Computed values

[GGA-PBEsol] palladium(II) selenide (PdSe) (Fm-3m): computed band gap = 0.00 eV; vs measured: PdSe (P42/m): band gap = 0.2 eV (thermal gap)
[r²SCAN] ordered Hg0.5Zn0.5S (Cm): computed band gap = 0.84 eV
[rigid-ion Morse (force field)] GeTi3O8 (Cmmm): V/N = 10.2 A^3/atom
[RPBE] Tl3AsSe2S (Cm): CBM effective mass = 0.64 m_e
[GGA-PBEsol] Ga4Al4P7Sb (Pm): ρ_calc = 3.546 g/cm3, average nearest-neighbour interatomic distance = 2.373 angstrom, cell parameter a = 6.785 angstrom, b-axis length = 3.918 angstrom, unit-cell edge length c = 12.98 angstrom, conventional-cell β = 100.1 °
[MACE-MPA-0 (machine-learned potential)] A15 SnV3 (Pm-3n): V/N = 15.3 A^3/atom; vs measured: volume = 14.99 Å³/atom (diffraction)
[GGA-PBE] cubic Laves phase Al2Lu, biaxially strained by +1.5% in the (001) plane: ρ_calc = 6.360 g/cm3, average nearest-neighbour interatomic distance = 2.907 angstrom, minimum first-shell coordination distance d_min of Lu = 3.209 angstrom, longest Lu–X distance (X = first-shell neighbor) = 3.386 angstrom, strain perpendicular to the (001) plane = -0.615 %; vs measured: unstrained Al2Lu (Fd-3m): density = 6.552 g/cm³ (X-ray density)
[SevenNet-0 (machine-learned potential)] titanium chromium boride TiCrB3 (Cmcm): GH = 90.96 GPa, VRH-averaged elastic modulus E = 240.6 GPa
[GLLB-SC] tin hafnium selenide SnHf3Se8 (P-4): computed lowest direct band-gap energy E_dir = 2.729 eV
[PET-OMat-S (machine-learned potential)] ordered Si0.5Ge0.5 (P-6m2), -2% uniaxial strain parallel to [11-20]: V/N = 21.7 A^3/atom
[PBE+U] MgCr3Ni4O12 (Im-3): net spin moment = 0.60 μ_B/atom
[Stillinger-Weber (force field)] Zn3S2Se (P3m1): V/N = 20.8 A^3/atom